cubic Mn3Ga (Fm-3m), at 1.5 GPa / DFT-HSE06 / D(E) averaged from about 0.2 eV below to about 0.2 eV above EF: 0.316 states/eV per atom / spin polarization near the Fermi level: -7.70 % / largest atomic spin magnetic moment: 4.395 μB [measured: Mn3Ga (I4/mmm) at ambient pressure: ordered moment 3 μB (powder, for Mn, neutron diffraction)]
hafnium germanide (Hf₂Ge) (I4/mcm), uniaxial [110] strain of +1.5% / WC / D(E) averaged from about 0.2 eV below to about 0.2 eV above EF: 0.424 states/eV per atom
Cr₃Ni intermetallic (Pm-3n) / AM05 / D(E) averaged from about 0.2 eV below to about 0.2 eV above EF: 1.450 states/eV per atom
Al (Im-3m), at 10 GPa / DFT-HSE06 / D(E) averaged from about 0.2 eV below to about 0.2 eV above EF: 0.330 states/eV per atom / average electron speed at the Fermi level: 18.32 10⁵ m/s
Au₆CdPb intermetallic (Pmm2) / DFT-r2SCAN / D(E) averaged from about 0.2 eV below to about 0.2 eV above EF: 0.343 states/eV per atom
MnFe₃Co intermetallic (I4mm) / TASK / D(E) averaged from about 0.2 eV below to about 0.2 eV above EF: 0.676 states/eV per atom / spin polarization near the Fermi level: -59.83 % / largest atomic spin magnetic moment: 3.246 μB
hafnium zirconium tungsten silicide (HfZrW₂Si₂) (Amm2) / DFT-r2SCAN / D(E) averaged from about 0.2 eV below to about 0.2 eV above EF: 0.457 states/eV per atom
potassium aluminum fluoride (K₂AlF₆) (P-3m1) / OFR2 / D(E) averaged from about 0.2 eV below to about 0.2 eV above EF: 1.420 states/eV per atom